Simulation summary

ordered W0.5Mo0.5SeTe in P2_1/m, no. 11, +1.6% biaxial strain in the (001) plane by LDA → density of states N(E) averaged over approximately EF ± 0.4 eV 0.335 states/eV per atom
Na2CO3 in C2/m, no. 12, +1.2% biaxial strain in the (001) plane by PBE → mean atomic volume 12 Å3/atom; vs measured: unstrained Na2CO3 (C2/m): volume 11.39 Å³/atom (110 K, diffraction)